At the r2SCAN+D3(BJ) level, In3Al3SbP2As3 (P31m) shows a bulk elastic modulus of 69 GPa.

According to DFT (PBEsol), the (100) surface of TiVGeSi3 (C2, monoclinic) (8.2 Å thick) has an average DOS within approximately ±0.2 eV of the Fermi level of 0.638 states/eV per atom.

At the PET-MAD-S 1.6 (machine-learned potential) level, the (010) surface of TaNbP2 (Pc, monoclinic) (9.4 Å thick) shows a specific surface energy of 2.3 J m⁻².

According to DFT (PBE), the (11-20) surface of SnCSi6 (R3m, rhombohedral) (3.8 Å thick) has a computed minimum vertical band gap of 0.551 eV.

According to DFT (PBEsol), LaScTa2O8 (Cm, monoclinic) has a mean atomic volume of 13 Å³/atom.

According to DFT (PBEsol), a film, in (001) orientation, of CaSi (~10 Å thick, outermost Ca replaced by Ba) has a mean NN distance of 2.736 Å, a z_max − z_min of the atomic positions of 8.979 Å and a distance from a substituted site to the nearest host atom in the film of 3.201 Å.

According to DFT (PBEsol), the (010) surface of Sn2Ge4Se3Te3 (Cm, monoclinic) (12.5 Å thick) has an electron affinity (EA) of 4.2 eV.

According to SevenNet-l3i5 (machine-learned potential), beta-Si3N4 (P63/m) has a mean atomic volume of 11 Å³/atom. In experiments on it, the volume is 10.39 Å³/atom (150 K, diffraction).

At the DFT-LDA level, zinc replacing gallium in GaN (Cmc2_1, orthorhombic) (doped at 1 in 16, biaxially strained by -1.2% in the (11-20) plane) (remark: doubtful) shows a net spin magnetization integrated over the cell of 0.179 μB and a largest atomic spin magnetic moment of 0.023 μB.

At the DFT (PBE) level, the (010) surface of rammelsbergite (NiAs2) (14.4 Å thick) (remark: doubtful: it includes the strain energy of another functional's geometry) shows a specific surface energy of 0.9 J m⁻².

According to rSCAN, the (100) surface of Mg5Se2Te3 (C2/m) (4.6 Å film) has an E_vac − E_VBM of 5.6 eV.

At the WC level, L10 FeNi (P4/mmm) shows a net magnetic moment μ of 1.6 μB per atom. Measurements on Fe0.5Ni0.5 (alloy, Fm-3m) find a saturation moment per atom of 1.69 μB (experimental value quoted from Swartzendruber et al.).

At the DFT (PBE) level, germanium replacing aluminum (site 6 of 6) in TaNb3Al12 (Pmmm, orthorhombic) (8.33% Ge doping) shows a unit-cell edge length a of 3.857 Å, a lattice parameter b of 7.717 Å, a unit-cell parameter c of 8.583 Å, a mean distance between the dopant and its 12 nearest neighbours of 2.850 Å and an atomic volume change ΔΩ/Ω_0 of -0.105 %.

According to SevenNet-l3i5 (machine-learned potential), Zn7InS8 (P3m1) (middle pair) has a pair association energy (negative favors association) of 0.537 eV.

According to DFT (PBEsol), Hf2ScN3 (Immm, orthorhombic) has an average bond length from Sc to its 6 closest atoms of 2.247 Å.

At the DFT (PBEsol) level, GeSi2 (Cm) shows a unit-cell edge length a of 14.48 Å, a lattice parameter b of 3.890 Å and a unit-cell parameter c of 9.293 Å.

According to DFT (PBE), Sb substituting for W (site 2 of 2) in NbW2MoSe8 (Pmm2) (1 in 4) has an average DOS within approximately ±0.4 eV of the Fermi level of 0.256 states/eV per atom.

According to r2SCAN+D4, a neutral strontium-on-calcium antisite in SrCaSTe (R3m, rhombohedral) (supercell size: 28 atoms, reference: pure elements) (remark: doubtful: it includes the strain energy of another functional's geometry) has a defect formation energy of -0.1 eV.

According to DFT (PBEsol), the (11-20) surface of SnSiC2 (P3m1, trigonal) (8.4 Å thick) has an electron affinity (EA) of 4.5 eV.

At the DFT-LDA level, Cd2HgSeTe2 (P3m1) (remark: doubtful) shows an elastic stiffness coefficient c44 of 12.83 GPa, a ν_H of 0.368, a polycrystalline longitudinal elastic wave velocity v_l of 3.171 km s⁻¹, an aggregate shear-wave velocity V_S of 1.449 km s⁻¹ and a Debye temperature from elastic wave velocities of 153.7 K.

At the DFT (PBE) level, Ga3AlAs4 (Amm2, orthorhombic) shows a computed widest DOS gap near the Fermi level E_F of 0.440 eV and a computed occupied-unoccupied gap of 0.440 eV. Measurements on Ga0.75Al0.25As (alloy, F-43m) find a band gap of 1.81 eV (film, 300 K, direct, reflectivity).

At the PET-OMat-S (machine-learned potential) level, Si10C8SnGe (P1, triclinic) shows a G_VRH of 108.7 GPa, a Hill-averaged Young's modulus of 263.4 GPa, a highest Γ-point phonon frequency of the simulation cell of 882.6 cm^-1 and an energy relative to the composition-weighted average of Si5C4Ge and Si5C4Sn in their Cm forms of 2.376 meV/atom.

According to WC, the (100) surface of InBi (P4/nmm, tetragonal) (7.3 Å thick) has a work function φ of 4.0 eV.

According to DFT-LDA, the (110) surface of chalcopyrite MgSnAs2 (I-42d, tetragonal) (10.8 Å thick) has an electron affinity (EA) of 4.5 eV.

According to PET-MAD-S 1.6 (machine-learned potential), HfTiN (Cmmm) has a mean atomic volume of 14 Å³/atom.

At the DFT (PBE) level, the (11-20) surface of Ni2AsI (P-6m2) (7.5 Å film) shows an average DOS within approximately ±0.2 eV of the Fermi level of 0.630 states/eV per atom.

According to LAK, nitrogen replacing carbon in Si5C (I-4m2, tetragonal) (1/5 substitution) has an average DOS within approximately ±0.4 eV of the Fermi level of 0.087 states/eV per atom.

According to MACE-MPA-0 (machine-learned potential), Cu2CdSnO4 (C2/m, monoclinic) has a G_VRH of 30.09 GPa, a Hill-averaged Young's modulus of 81.51 GPa and a ν_H of 0.354.

At the PW91 level, the (100) surface of La3Sn7 (Cmmm, orthorhombic) (9.1 Å thick) (remark: doubtful: it includes the strain energy of another functional's geometry) shows a specific surface energy of 0.7 J m⁻².

According to DFT (PBE), a film, in (010) orientation, of CaSb2 (thickness ≈ 9 Å) (remark: doubtful) has an average DOS within approximately ±0.2 eV of the Fermi level of 0.488 states/eV per atom.

At the DFT (PBE) level, a neutral ruthenium-on-germanium antisite in Ru4GeSi3 (R3, rhombohedral) (cell size N_atoms = 32) shows a net spin magnetization integrated over the cell of 0.002 μB and a largest atomic spin magnetic moment of 0.001 μB.

At the DFT (PBE) level, YCuCoP2 (I-4m2) shows an average DOS within approximately ±0.2 eV of the Fermi level of 0.346 states/eV per atom.